With RPBE, we obtain for GeNi2Si (P21/m) (6 GPa) a volume per atom of 13 A^3/atom.
Calculations on O2SeZnZr (P4/mmm) with MACE-MPA-0 (machine-learned potential) yield a C44 of 14.89 GPa.
With DFT (PBEsol), we obtain for β-Co a density of electronic states g(E) within roughly 0.2 eV on either side of the Fermi level of 1.142 states/eV per atom, an average Fermi velocity of 3.748 10⁵ m/s, a degree of spin polarisation around E_F of -74.01 % and a largest local spin magnetic moment μ_spin of 1.618 Bohr magnetons. Measurements on Co (cubic close-packed (fcc), nanocrystalline, Fm-3m) find an ordered moment of 1.8 μB (film, 21.6 nm, for Co, 300 K, SQUID magnetometry).
Calculations on beta-Si3N4 (P63/m) (started as P63/m) with revPBE yield a theoretical band gap of 4.4 eV. In experiments on Si3N4 (amorphous), the band gap is 5.0 eV (approximate value).
With DFT (PBEsol), we obtain for HfO8Sn3 (P2) (fixed HfTi3O8 cell) an electron band mass of 0.32 m_e.
With revPBE, we obtain for Hg2SSe (P-4m2) (+0.5% equibiaxial strain in (001)) (remark: doubtful: it includes the strain energy of another functional's geometry) a strain-induced change in total energy of -0.420 meV atom⁻¹.
With rigid-ion Morse (force field), we obtain for MgZn7O8 (Pm) (-1.6% biaxial strain in the (010) plane) a strain-induced change in total energy of 2.550 meV atom⁻¹ and a mean biaxial stress (tension positive) of -2.043 GPa.
Calculations on Ge11Si (Cm) with PET-OMAD-S (machine-learned potential) (remark: without LO-TO splitting) yield a highest-frequency Γ mode without LO–TO splitting of 375 1/cm.
With DFT (PBEsol), we obtain for Ge6Si5Sn (C2) an a-axis lattice constant of 12.58 angstrom, a b of 5.630 angstrom, a unit-cell parameter c of 7.963 angstrom, a crystallographic density D_x of 4.313 g cm⁻³, an average nearest-neighbor distance of 2.413 angstrom and a conventional unit cell angle β of 108.4 °.
With GFN1-xTB (tight binding), we obtain for SnSi3 (P3m1) (-1.6% biaxial strain in the (0001) plane) a strain-induced change in total energy of 5.863 meV atom⁻¹ and a mean biaxial stress (tension positive) of -2.463 GPa.
With DFT (PBE), we obtain for CoIrNi2Si4 (Pm) a volume per atom of 13 A^3/atom.
With GW (G0W0@PBEsol), we obtain for O4SiTi (P-421m) a theoretical band gap of 3.4 eV.
Calculations on ReWSe4 (P-6m2) with PBE+D3(BJ) yield a crystallographic density D_x of 9.665 g cm⁻³, an average nearest-neighbor distance of 2.530 angstrom, an a-axis lattice constant of 3.279 angstrom, a unit-cell parameter c of 12.66 angstrom and an average Re-site bond length (6 nearest neighbors) of 2.522 angstrom.
Calculations on MoSi4Ta2Ti (Pmm2) with DFT (PBEsol) yield a volume per atom of 15 A^3/atom.
With DFT (PBEsol), we obtain for NbNiSi4 (F222) (8 GPa) a theoretical band gap of 0.0 eV.
With PET-OMAD-S (machine-learned potential), we obtain for In3GaNAs3 (Pm) (remark: without LO-TO splitting) a highest-frequency Γ mode without LO–TO splitting of 473 1/cm.
Calculations on Cu6IrRh (P-6m2) (12 GPa) with DFT (PBEsol) yield a theoretical band gap of 0.0 eV.
Calculations on Cd2NbO6Y (Fm-3m) with DFT (PBEsol) (remark: without LO-TO splitting) yield a highest-frequency Γ mode without LO–TO splitting of 886 1/cm.
With DFT (PBE), we obtain for fluorite H2Hf (Fm-3m) a density of electronic states g(E) within roughly 0.2 eV on either side of the Fermi level of 0.413 states/eV per atom and an average Fermi velocity of 2.796 10⁵ m/s.
Calculations on AlBN2 (P3m1) (-2.4% equibiaxial strain in (0001)) with GW (G0W0@PBE) yield a theoretical E_g^dir of 6.731 eV.
With WC, we obtain for SSe3Sn4 (P4/mmm) a theoretical band gap of 0.0 eV. Experiment gives SSe3Sn4 (alloy, Pnma) a band gap of 0.94 eV (300 K).
Calculations on Hf3VO8 (Cmmm) with CHGNet 0.3.0 (machine-learned potential) yield a volume per atom of 11 A^3/atom.
Calculations on Bi2InGaO6 (P-6m2) with DFT (PBE) yield an average nearest-neighbor distance of 2.118 angstrom, an a-axis lattice constant of 3.716 angstrom, a unit-cell parameter c of 12.44 angstrom and an average Bi-site bond length (6 nearest neighbors) of 2.409 angstrom.
With vdW-DF2, we obtain for Cd4MgS6Zn (P3m1) (-1.2% equibiaxial strain in (10-10)) an electron band mass of 0.16 m_e.
With MACE-MPA-0 (machine-learned potential), we obtain for B2NP (P3m1) (uniaxial [1-100] strain of -0.5%) a lowest optical phonon frequency at Γ (imaginary shown as negative) of 269.8 1/cm.
Calculations on AlCr3Mg2O8 (C2/m) with r2SCAN meta-GGA yield a magnetization M of 0.2 Bohr magnetons per atom.
With HSE06@PBE, we obtain for hexagonal BaBr2 (P-62m) a theoretical E_g^dir of 4.970 eV.
Calculations on Ge2LaSn2 (P-3m1) with LAK (remark: doubtful: it includes the strain energy of another functional's geometry) yield an E_f of -0.1 eV/atom.
With EAM (force field), we obtain for Fe2PdPt (C2/m) a lowest optical phonon frequency at Γ (imaginary shown as negative) of 95.02 1/cm.
Calculations on cubic O3PbTi (Pm-3m) (Pmmm prior to relaxation) with HSE03 yield a theoretical E_g^dir of 2.482 eV.
Calculations on Si6TaTiV (P2) (+1% equibiaxial strain in (100)) with r2SCAN meta-GGA yield an a-axis lattice constant of 4.663 angstrom, a b of 6.543 angstrom, a unit-cell parameter c of 4.735 angstrom, a crystallographic density D_x of 5.949 g cm⁻³, an average nearest-neighbor distance of 2.535 angstrom and a d_min(Si–first shell) of 2.505 angstrom.
Calculations on a freestanding sheet of CrO6W (fixed WMoO6 cell) with DFT (PBEsol) (remark: doubtful) yield an average nearest-neighbor distance of 1.730 angstrom, a thickness excluding van der Waals radii of 5.966 angstrom and an average Cr-site bond length (5 nearest neighbors) of 1.846 angstrom.